Task: estimate the SevenNet-l3i5 (machine-learned potential) result for CdHg₄S₅ (space group Imm2, orthorhombic).
Answer: average volume per atom 27.0 Å3/atom

Task: estimate the PBE+D3(BJ) result for W₂Re₂Se₇Te (space group Pm, monoclinic) (-1.5% strain applied along the [100] axis).
Answer: N(E) within ~0.4 eV of EF 0.181 states/eV per atom, elastic strain energy 2.115 meV per atom and tension-positive uniaxial stress -2.079 GPa

Q: What does revPBE give for WMoN₂ (space group P3m1, trigonal) (under biaxial strain of +2% in the (101̄0) plane)?
A: The average volume per atom is 12.2 Å3/atom.

Q: What does r2SCAN give for fcc Cu?
A: The average volume per atom is 11.5 Å3/atom.
Experimentally, Cu (Fm-3m) has a volume of 11.58 Å³/atom (diffraction).

Q: What does LDA give for BaSrZrHfO6 (space group Pmmm) (at 5 GPa)?
A: The average volume per atom is 13.5 Å3/atom.

Task: estimate the r2SCAN result for CoNiSnO₄ (space group Imma, orthorhombic).
Answer: magnetization M 0.14 μB/atom

Task: estimate the vdW-DF-cx result for an isolated sheet of MgI₂ (uniaxial ΔL/L0 = +0.8% along the in-plane direction orthogonal to a shortest lattice vector).
Answer: electron affinity χ 2.53 eV

Q: What does PBE+U give for CuCr₂F₇ (space group C2/c, monoclinic)?
A: The average volume per atom is 14.1 Å3/atom.